Computed values

With r²SCAN+rVV10, we obtain for Al2TeS5 (space group P3m1) a cell volume per atom of 22 Å^3/atom. With DFT (r2SCAN), we obtain for monoclinic Al<sub>5</sub>Y<sub>3</sub>O<sub>12</sub> (space group Pm, No. 6) an E<sub>f</sub> of -3.5 eV/atom. In the lab, Al5Y3O12 (Ia-3d) shows a formation enthalpy of -7177 kJ/mol (298 K, calorimetry). Calculations on a tetragonal TeO<sub>3</sub>(102) slab (space group P4<sub>1</sub>2<sub>1</sub>2, No. 92) with DFT (r2SCAN) (remark: perhaps lowered by a distortion) yield a surface energy γ of 0.1 J m⁻². With DFT (r2SCAN), we obtain for Ba3Sn3Bi4 (space group R3m) an E<sub>f</sub> of -0.5 eV/atom. With DFT (r2SCAN), we obtain for the (201) surface of HfFe4Si2 (space group Pnnm) an E<sub>vac</sub> − E<sub>F</sub> of 4.4 eV. Calculations on SrLa2NiTe5 (space group Pnma) with DFT (r2SCAN) yield a largest site-resolved magnetic moment of 1.04 μB, a spontaneous magnetization of 0.00 T and an E(lowest non-FM order) − E(FM) of -46 meV per magnetic atom. With optB86b-vdW, we obtain for rhombohedral AlScZnMgSe<sub>5</sub> (space group R3m, No. 160) a crystal density of 4.22 g/cm³ and a ΔE vs. competing phases of 100 meV atom⁻¹. Calculations on orthorhombic SnFe<sub>3</sub>Mg<sub>3</sub>Ge<sub>2</sub> (space group Pmmn, No. 59) with DFT (r2SCAN) yield an E<sub>f</sub> of -0.1 eV/atom. Calculations on tetragonal Mn<sub>6</sub>C<sub>2</sub>N (space group I4<sub>1</sub>/amd, No. 141) with r²SCAN+rVV10 yield an E<sub>f</sub> of -0.2 eV/atom. With DFT (r2SCAN), we obtain for a tetragonal WAlBaNaO<sub>6</sub>(211) slab (space group P4<sub>2</sub>/mmc, No. 131) a surface energy γ of 1.1 J m⁻². Calculations on monoclinic Hg<sub>2</sub>Ag<sub>2</sub>GeO<sub>5</sub> (space group C2, No. 5) (NM calculation) with r²SCAN+rVV10 yield a crystal density of 8.53 g/cm³ and an E<sub>coh</sub> per atom of 3.39 eV/atom. Calculations on tetragonal WNbGaO<sub>6</sub> (space group P4/nmm, No. 129) with DFT (r2SCAN) yield a crystal density of 5.96 g/cm³, a ΔE vs. competing phases of 210 meV atom⁻¹ and an E<sub>coh</sub> per atom of 6.01 eV/atom. Calculations on the (210) surface of AgAlO2 (space group Pna21) with DFT (r2SCAN) yield a surface energy γ of 1.3 J m⁻². Calculations on triclinic WZrS<sub>5</sub> (space group P1, No. 1) with r²SCAN+rVV10 yield a cell volume per atom of 20 Å^3/atom. Calculations on tetragonal Co<sub>4</sub>CaN<sub>4</sub> (space group I4/m, No. 87) (double counting: fixed, bands: r2scan, kelvin: 600) with r²SCAN+DMFT at 600 K with a fixed double counting, paramagnetic yield a calculated paramagnetic-phase band gap from dynamical mean-field theory of 0.0 eV, an effective mass enhancement from dynamical mean-field theory of 1.39, a Sommerfeld parameter γ per f.u. in dynamical mean-field theory (DMFT) of 26.1 mJ/(mol K²), a maximum single-axis long-lived local moment of the paramagnetic phase from DMFT of 0.25 μB and a largest instantaneous local magnetic moment along one axis from DMFT of 1.54 μB. Calculations on ZrO2 (space group P42/nmc) with hybrid DFT (HSE06) yield a calculated minimum vertical gap between the valence and conduction bands of 5.83 eV, a calculated E<sub>gap</sub> with SO coupling of 5.74 eV, a crystal density of 6.11 g/cm³ and a ΔE vs. competing phases of 33 meV atom⁻¹. In experiments on it, the band gap is 5.78 eV (tetragonal, direct) and the density is 6.1 g/cm³ (tetragonal). In experiments on ZrO2 (tetragonal, P42/nmc), the smallest direct gap is 5.87 eV (film, nanostructure, 5 nm layers in Al2O3 nanolaminate, Al2O3 absorption subtracted, optical transmission and reflection).